- Cr3Ir (Pm-3n), at 10 GPa: PET-OMAD-S (machine-learned potential) atomic volume 11.7 Å^3/atom; vs measured: Cr3Ir (Pm-3n) at ambient pressure: volume 12.71 Å³/atom (diffraction)
- WSe<sub>2</sub> (R-3m, rhombohedral): LDA atomic volume 19.3 Å^3/atom; vs measured: WSe2 (P63/mmc): volume 20.26 Å³/atom (diffraction)
- Co4Cu3 (I4/mmm), -2% uniaxial strain along [100]: MACE-MPA-0 (machine-learned potential) atomic volume 11.3 Å^3/atom
- Ti<sub>2</sub>HfS<sub>4</sub>Se<sub>2</sub> (Cm, monoclinic), under 4 GPa: LDA atomic volume 18.2 Å^3/atom